First-principles data

cesium thulium zinc telluride (CsTmZnTe3) [Cmcm, orthorhombic] / DFT-LDA / volume 33 Å³ per atom; vs measured: volume = 34.86 Å³/atom (153 K, diffraction)
Hg3Se2Br2 [C2/m], on the r2SCAN+rVV10 structure / an optimally tuned hybrid with spin-orbit coupling / calculated least direct gap 3.15 eV; vs measured: band gap = 2.22 eV (direct)
zinc-blende BP [F-43m, cubic] / r²SCAN+rVV10 / formation energy -0.5 eV per atom; vs measured: formation enthalpy = -115.5 kJ/mol (cubic, 298 K)
CsCl-type RuGa / r2SCAN meta-GGA / volume 14 Å³ per atom; vs measured: volume = 13.64 Å³/atom (diffraction)
antifluorite Mg2Pb / revTPSS / longitudinal speed of sound 3.71 km/s / transverse speed of sound 2.16 km/s / Debye temperature 238 K; vs measured: Debye temperature = 274 K
CdI2-type MgI2 / r²SCANh / volume 36 Å³ per atom; vs measured: volume = 34.18 Å³/atom (150 K, diffraction)
B27 FeB / LAK / lattice constant a 5.668 Å / lattice constant b 2.966 Å / lattice constant c 4.210 Å; vs measured: a = 5.505 Å (powder XRD, on the paper's own axes)
alpha-NbO2 / r²SCANh / Debye temperature 597 K; vs measured: Debye temperature = 597.1 K (tetragonal, 298 K, from elastic constants, Hill average from single-crystal constants, ultrasonic pulse)
Ba3GeS5 [Pnma, orthorhombic] / rev-vdW-DF2 / lattice constant a 11.965 Å / lattice constant b 9.564 Å / lattice constant c 8.592 Å; vs measured: a = 12.053, b = 9.55, c = 8.598 Å (296 K, diffraction, on the paper's own axes)
zincochromite (ZnCr2O4), r2SCAN+U relaxed structure / r²SCAN with its own U and V / spin moment of Cr 2.50 μB
chalcopyrite AgAlS2 [I-42d] / revTPSS / volume 21 Å³ per atom; vs measured: volume = 20.80 Å³/atom (diffraction)
cesium silver vanadium sulfide (Cs2AgVS4) [Fddd, orthorhombic] / vdW-DF-cx / formation energy -1.0 eV per atom
rock-salt LaTe [Fm-3m, cubic] / vdW-DF2 / isotropic shear modulus 19.1 GPa / isotropic Young's modulus 50.4 GPa / isotropic Poisson's ratio 0.318 / elastic constant C11 113 GPa / elastic constant C12 12.7 GPa / elastic constant C13 12.7 GPa
Dy-211 (BaDy2CuO5) / r2SCAN meta-GGA (remark: in its own antiferromagnetic order; 4f moments left out) / magnetic moment 0.0 μB per atom
bcc Cr / HSEsol / spin moment of Cr 3.06 μB; vs measured: ordered moment = 0.62 μB (bcc, for Cr, amplitude of incommensurate spin density wave)
Ba6Ge25 [P4132] / HSE06 hybrid DFT / lattice constant a 14.644 Å; vs measured: a = 14.563 Å (298 K, XRD)
sodium indium telluride (NaInTe2) [I4/mcm, tetragonal] / BLYP / formation energy -0.6 eV per atom
wolframite-type NiWO4 / DFT (PBE) (remark: without LO-TO splitting) / highest zone-center phonon 815 cm⁻¹; vs measured: highest zone-centre phonon = 892 cm⁻¹ (monoclinic wolframite, single crystal, 300 K, polarized Raman scattering)
ordoñezite (ZnSb2O6) / DFT (PBE) / formation energy -1.4 eV per atom
α-Li2IrO3 / r²SCAN, harmonic (remark: without LO-TO splitting) / highest zone-center phonon 633 cm⁻¹; vs measured: highest zone-centre phonon = 640 cm⁻¹ (powder, micro-Raman)
B6P [R-3m, rhombohedral], r2SCAN-optimized structure / LC-ωPBE / calculated least direct gap 8.44 eV
orthorhombic Bi2WO6 [Pca2_1, orthorhombic] / r2SCAN meta-GGA / lattice constant a 5.486 Å / lattice constant b 16.587 Å / lattice constant c 5.509 Å; vs measured: a = 5.434, b = 16.432, c = 5.456 Å (296 K, diffraction, on the paper's own axes)
copper nitride (CuN3) [I4_1/a, tetragonal], r2SCAN-optimized structure / DFT (PBEsol) (remark: on the structure from r²SCAN) / electronic permittivity 5.99
LiClO4 [Pnma, orthorhombic] / BEEF-vdW, with its ensemble's spread / formation energy -0.5 eV per atom; vs measured: formation enthalpy = -380.74 kJ/mol (298.15 K)
C15 TaV2 [Fd-3m] / HSE06+D3 / formation energy -0.2 eV per atom
indium selenide (In4Se3) [Pnnm, orthorhombic] / SCAN / volume 28 Å³ per atom
rhodium germanide (RhGe) [Pnma, orthorhombic] / vdW-DF3-opt2 / lattice constant a 5.683 Å / lattice constant b 3.317 Å / lattice constant c 6.438 Å; vs measured: a = 5.704, b = 3.215, c = 6.504 Å (orthorhombic MnP-type, Pnma setting, single crystal X-ray diffraction, on the paper's own axes)
K3B6O10Br [R3m, rhombohedral] / rev-vdW-DF2 / lattice constant a 10.145 Å / lattice constant c 8.830 Å; vs measured: a = 10.125, c = 8.869 Å (296 K, diffraction)
beta-SrCN2 [R-3m, rhombohedral], r2SCAN-optimized structure / G0W0 from HSE06 / calculated least direct gap 6.83 eV
hcp Tm / DFT (PBEsol) / isotropic shear modulus 32.9 GPa / isotropic Young's modulus 80.5 GPa / isotropic Poisson's ratio 0.223 / elastic constant C11 92.5 GPa / elastic constant C12 27.5 GPa / elastic constant C13 24.6 GPa; vs measured: shear modulus = 30.4 GPa (hcp, 300 K), Young's modulus = 75.8 GPa, Poisson's ratio = 0.213 (hcp, 300 K), C11 = 92.5 GPa (ultrasonic velocities at room temperature), C12 = 33.5 GPa (ultrasonic velocities at room temperature)
epsilon-TeI4 / vdW-DF2 / volume 48 Å³ per atom
aluminum bromide (AlBr3) [P2_1/c, monoclinic] / r²SCAN0 / calculated least direct gap 6.47 eV